Calculated properties

| compound | symmetry | case | functional | remark | result | measured |
|---|---|---|---|---|---|---|
| orthorhombic ordered Sc0.8In0.2N | Immm | (010) face, 6.8 Å film | r2SCAN | - | surface energy 1.3 J/m² | - |
| hexagonal WMoO2S2 | P-6m2 | neutral vacant molybdenum site, 24-atom cell, from the pure elements | r2SCAN+SOC | doubtful: it includes the strain energy of another functional's geometry | defect formation energy 4.2 eV | - |
| Al2ZrO5 | Cmcm | - | PBEsol | - | bulk modulus 168 GPa | - |
| monoclinic BeGeAsP | Pm | - | PET-OMat-S (machine-learned potential) | - | shear modulus (Hill average) 49.85 GPa; Young's modulus (Hill average) 121.3 GPa; highest zone-centre vibration of the computed cell 552.2 cm⁻¹; energy of mixing from BeGeAs2 and BeGeP2 in the R3m structure 9.151 meV/atom | - |
| TaNbN | P31m | C substituting for N (site 1 of 2), 1 in 9 | MACE-MPA-0 (machine-learned potential) | - | substitution energy 1.1 eV | - |
| tetragonal ordered PbS0.5Se0.5 | P4/nmm | (100) face, 4.3 Å film | HSE06 | - | ionization potential 5.2 eV | - |
| In3Al2As2Sb3 | Imm2 | - | PBE | - | energy of formation -0.2 eV per atom | - |
| TiSSe | - | sulfur-site arsenic in a sheet, 25% As | SCAN | doubtful: the average over energy may be far from the value at the Fermi level itself, and can even change the other way | density of states within about 0.4 eV of the Fermi level 0.243 states/eV per atom | - |
| Au | - | (111) thin film, about 7 Å thick, with Ni for the outermost Au | r2SCAN | - | work function 4.7 eV | - |
| InP | - | (110) face, 12.5 Å film | vdW-DF2 | doubtful: it includes the strain energy of another functional's geometry | surface energy 0.6 J/m² | surface energy = 0.86 J/m² (single crystal, (110) face, indentation bend fracture) |
| tetragonal BaRhAgAs2 | I-4m2 | (100) face, 6.7 Å film | PBE | - | surface energy 0.5 J/m² | - |
| TaNb2V3N6 | P-6 | - | PET-OMat-S (machine-learned potential) | - | energy of formation -1.1 eV per atom | - |
| rhombohedral ordered HgS0.5Te0.5 | R3m | tellurium-site selenium, 1 in 7 | PBEsol | - | substitution energy -0.2 eV | - |
| HfC | - | (110) thin film, about 14 Å thick, with Zr for the outermost Hf | PBE | - | work function 3.4 eV | - |
| SrCu2Sb2 | P4/nmm | (100) surface, 6.8 Å film | PBEsol | - | mean distance to the nearest neighbour 2.729 Å; distance between the film's outermost nuclei 4.896 Å; shortest distance between two atoms 2.532 Å | - |
| corundum-type In2O3 | - | - | LDA | - | lattice constant a 5.472 Å; lattice constant c 14.39 Å | a = 5.487, c = 14.51 Å (α, corundum) |
| cubic NiZrF6 | Fm-3m | nickel-site chromium, 1 in 4 | r2SCAN+rVV10 | doubtful: the moment doesn't fit the electron count, so bands are partly filled on this k-mesh | net spin moment of the cell 9.419 μB; largest spin moment on one atom 2.976 μB | - |
| rhombohedral AgBiAsI | R3m | (11-20) face, 8.3 Å film | PBE | doubtful: the cells may differ in a second way, such as a distortion that only some of them made, so their differences needn't come from the stated change | electron affinity 4.4 eV | - |
| tetragonal CaNi2As2 | I4/mmm | - | PBE | - | lattice constant a 4.101 Å; lattice constant c 10.00 Å | a = 4.053, c = 9.9 Å |
| orthorhombic CoAgCu3 | Imm2 | (010) face, 3.6 Å film | revPBE | - | net moment 0.4 μB per atom | - |
| rhombohedral PtTe | R-3m | tellurium-site bismuth, 1 in 14 | rev-vdW-DF2 | doubtful | substitution energy 0.3 eV | - |
| monoclinic Al5Ga3P7Sb | Cm | - | SevenNet-0 (machine-learned potential) | - | shear modulus (Hill average) 31.13 GPa; Young's modulus (Hill average) 82.22 GPa; highest zone-centre vibration of the computed cell 426.4 cm⁻¹; energy of mixing from Ga8P7Sb and Al8P7Sb in the Cm structure 0.739 meV/atom; Poisson's ratio (Hill average) 0.320; Vickers hardness (empirical estimate) 4.701 GPa | - |
| GeSiO4 | C2 | - | PBEsol | - | volume 16 Å³ per atom | - |
| In2Sb2S3Te3 | Cm | - | PET-OMat-S+D3(BJ) (machine-learned potential) | - | bulk modulus 32 GPa | - |